First-principles data

[HISS] Tl2BiAsTe4 (P2/m), neutral O interstitial, 32-atom cell: calculated widest gap in the density of states around EF = 0.693 eV, calculated HOMO-LUMO energy gap ΔEHL = 0.000 eV
[vdW-DF-C09] SbTeCl (P3m1): calculated widest gap in the density of states around EF = 0.934 eV, calculated HOMO-LUMO energy gap ΔEHL = 0.934 eV
[rVV10] As2Se3 (C2/m), Ru_As (6-fold site), 1 in 12 (remark: doubtful: the moment doesn't fit the electron count, so bands are partly filled on this k-mesh): calculated widest gap in the density of states around EF = 0.224 eV, calculated HOMO-LUMO energy gap ΔEHL = 0.000 eV [experimental value: undoped As2Se3 (amorphous): optical gap 1.8 eV (300 K, optical absorption)]
[HSE06] RbSbO2 (C2/c): calculated widest gap in the density of states around EF = 3.289 eV, calculated HOMO-LUMO energy gap ΔEHL = 3.289 eV
[r²SCAN+rVV10] Al2K2O3F2 (C2/m): calculated widest gap in the density of states around EF = 4.787 eV, calculated HOMO-LUMO energy gap ΔEHL = 4.787 eV
[PBE0] VNbO4 (Pmma) (remark: doubtful): calculated widest gap in the density of states around EF = 2.401 eV
[PBE0] Pb2GeBr6 (P-31m), Ar_i (q = 0), 27-atom cell: calculated widest gap in the density of states around EF = 3.907 eV, calculated HOMO-LUMO energy gap ΔEHL = 3.907 eV
[HSE06] SnFeLa2O6 (R-3), V_Sn (q = 0), 40-atom cell (remark: not the ground state): calculated widest gap in the density of states around EF = 2.885 eV, calculated HOMO-LUMO energy gap ΔEHL = 2.885 eV, cell spin magnetic moment = 20 μB, largest on-site spin moment = 4.218 μB
[TASK] B4P2AsSb (Pmm2): calculated widest gap in the density of states around EF = 0.848 eV, calculated HOMO-LUMO energy gap ΔEHL = 0.848 eV
[vdW-DF3-opt2] AlGa4CuTe8 (P-42m): calculated widest gap in the density of states around EF = 0.252 eV, calculated HOMO-LUMO energy gap ΔEHL = 0.252 eV
[PBEsol] Mg2Y3CrS8 (R-3m): calculated widest gap in the density of states around EF = 0.900 eV, calculated HOMO-LUMO energy gap ΔEHL = 0.900 eV
[HSEsol] AgCNS (Pnnm): calculated widest gap in the density of states around EF = 3.317 eV, calculated HOMO-LUMO energy gap ΔEHL = 3.317 eV [experimental value: AgCNS (C2/c): band gap 3.4 eV (powder, nanostructure, diffuse reflectance)]
[B3PW91] Th3P4-type Zr3N4: calculated widest gap in the density of states around EF = 1.971 eV, calculated HOMO-LUMO energy gap ΔEHL = 1.971 eV [experimental value: band gap 1.6 eV (cubic (c-Zr3N4))]
[TPSS] Al2Sc3N5 (R-3m), O_N (site 3 of 3), 1 in 20: calculated widest gap in the density of states around EF = 0.595 eV, calculated HOMO-LUMO energy gap ΔEHL = 0.000 eV
[vdW-DF] NaTlCdTe2 (C2/m), Bi substituting for Cd, 1 in 6: calculated widest gap in the density of states around EF = 0.601 eV, calculated HOMO-LUMO energy gap ΔEHL = 0.000 eV
[TASK] In2CdO4 (I4_1/amd): calculated widest gap in the density of states around EF = 2.543 eV, calculated HOMO-LUMO energy gap ΔEHL = 2.543 eV